A-site-ordered perovskite ErCu3Fe4O12: theory against experiment

Volume. Calculations give 9.94 Å³/atom with r2SCAN+U. Measurements give 9.77 Å³/atom (300 K, diffraction).